First-principles data

At the DFT-LDA level, the neutral point defect Hᵢ in hexagonal Na₃Ca₃AlSb₄ (space group P6₃mc, No. 186) (44 atoms per supercell) shows a theoretical largest energy gap near the Fermi level of 0.599 eV and a theoretical electronic gap between occupied and empty levels of 0.000 eV.

At the DFT (r2SCAN) level, the point defect Cl_{O} (5-fold site) in orthorhombic Na₂AuCoO₄ (space group Amm2, No. 38) (1 out of 16) (remark: not the ground state) shows a theoretical largest energy gap near the Fermi level of 0.884 eV and a theoretical electronic gap between occupied and empty levels of 0.884 eV.

According to hybrid DFT (HSE06), the point defect B_{O} in tetragonal barium peroxide (1 out of 16) has a theoretical largest energy gap near the Fermi level of 2.714 eV, a theoretical electronic gap between occupied and empty levels of 0.573 eV, a total spin moment per cell of 1 μB and a maximum spin magnetic moment on a single atom of 0.081 μB.

At the PBEsol+D3 level, a neutral H interstitial in Ga6Al2Se5S3 (space group P3m1) (48-atom cell) shows a theoretical largest energy gap near the Fermi level of 0.764 eV and a theoretical electronic gap between occupied and empty levels of 0.000 eV.

At the DFT (PBEsol) level, monoclinic RbGaP (space group C2/m, No. 12) shows a theoretical largest energy gap near the Fermi level of 0.460 eV and a theoretical electronic gap between occupied and empty levels of 0.460 eV.

At the DFT-LDA level, the point defect S_{Cl} in triclinic Hg₃As₂Cl₂ (space group P1̄, No. 2) (1 out of 10) shows a theoretical largest energy gap near the Fermi level of 0.458 eV and a theoretical electronic gap between occupied and empty levels of 0.000 eV.

At the r²SCAN+rVV10 level, Tl substituting for In in Ba2AuInO4 (space group P4/mmm) (1 in 4) shows a theoretical largest energy gap near the Fermi level of 1.387 eV and a theoretical electronic gap between occupied and empty levels of 1.387 eV.

According to HSE12s, the neutral point defect La_{Rb} (site 2 of 2) in rhombohedral Rb₃LaCl₆ (space group R3̄, No. 148) (30 atoms per supercell) has a theoretical largest energy gap near the Fermi level of 5.833 eV and a theoretical electronic gap between occupied and empty levels of 0.781 eV.

At the RS-DDH level, trigonal NaBaGaF₆ (space group P312, No. 149) shows a theoretical largest energy gap near the Fermi level of 11.58 eV and a theoretical electronic gap between occupied and empty levels of 11.58 eV.

At the hybrid DFT (HSE06) level, cubic TiRhCuSn (space group F4̄3m, No. 216) shows a theoretical largest energy gap near the Fermi level of 0.280 eV and a theoretical electronic gap between occupied and empty levels of 0.280 eV.

According to BLYP, Cd substituting for Al (site 3 of 3) in InGaAl2P4 (space group P-4m2) (1 in 8) has a theoretical largest energy gap near the Fermi level of 1.437 eV and a theoretical electronic gap between occupied and empty levels of 0.000 eV.

At the hybrid DFT (HSE06) level, the point defect Hf_{Y} in a sheet of Y₂CI₂ (1 out of 14) shows a theoretical largest energy gap near the Fermi level of 1.155 eV and a theoretical electronic gap between occupied and empty levels of 0.000 eV.

At the hybrid DFT (HSE06) level, the neutral point defect Hᵢ in tetragonal La₃Si₂N₃O₄ (space group I4̄m2, No. 119) (48 atoms per supercell) shows a theoretical largest energy gap near the Fermi level of 1.927 eV and a theoretical electronic gap between occupied and empty levels of 0.000 eV.

As measured, undoped ZnTiO3 (R-3) has a band gap of 3.1 eV. According to DSH, the point defect Se_{Ti} in LiNbO3-type zinc metatitanate (1 out of 8) has a theoretical largest energy gap near the Fermi level of 4.678 eV and a theoretical electronic gap between occupied and empty levels of 4.678 eV.

At the hybrid DFT (HSE06) level, monoclinic Sn₄Ge₃Si₉ (space group Pm, No. 6) shows a theoretical largest energy gap near the Fermi level of 0.675 eV and a theoretical electronic gap between occupied and empty levels of 0.675 eV.

According to OFR2, HgPb2Br4 (space group C2/m) has a theoretical largest energy gap near the Fermi level of 1.698 eV and a theoretical electronic gap between occupied and empty levels of 1.698 eV.

At the mTASK level, a neutral N vacancy in HgC4N2H4Br2 (space group C2/m) (26-atom cell) (remark: doubtful) shows a theoretical largest energy gap near the Fermi level of 1.748 eV.

According to DFT-LDA, trigonal NaHf₂N₃ (space group P3̄m1, No. 164) has a theoretical largest energy gap near the Fermi level of 1.868 eV and a theoretical electronic gap between occupied and empty levels of 1.868 eV.

According to TPSSh, the neutral point defect Al_{Ga} (site 1 of 2) in triclinic Ga₄Al₃As₇ (space group P1, No. 1) (42 atoms per supercell) has a theoretical largest energy gap near the Fermi level of 2.037 eV and a theoretical electronic gap between occupied and empty levels of 2.037 eV.

According to DFT (PBEsol), rhombohedral HgZn₃Te₄ (space group R3m, No. 160) has a theoretical largest energy gap near the Fermi level of 0.356 eV and a theoretical electronic gap between occupied and empty levels of 0.356 eV.

In experiments on Cd3ZnO4 (alloy, Fm-3m), the optical gap is 2.8 eV. At the r²SCANh level, orthorhombic Cd₃ZnO₄ (space group Pmn2₁, No. 31) shows a theoretical largest energy gap near the Fermi level of 1.037 eV and a theoretical electronic gap between occupied and empty levels of 1.037 eV.

When undoped CuCNS (beta, hexagonal (rhombohedral), R3m) is measured, the band gap is 3.6 eV (powder, UV-visible absorption). According to DFT (PBEsol), Cd substituting for Cu in 3R beta-CuCNS (space group R3m) (6.25% Cd) has a theoretical largest energy gap near the Fermi level of 1.254 eV and a theoretical electronic gap between occupied and empty levels of 0.212 eV.

According to hybrid DFT (HSE06), the point defect Au_{Cu} (site 2 of 2) in kesterite-type copper zinc tin sulfide (1 out of 8) (remark: doubtful) has a theoretical largest energy gap near the Fermi level of 1.233 eV.

At the hybrid DFT (HSE06) level, Te substituting for As (next to 1 Ga and 3 In) in In2GaAlAs4 (space group Pm) (1 in 16) shows a theoretical largest energy gap near the Fermi level of 0.691 eV and a theoretical electronic gap between occupied and empty levels of 0.000 eV.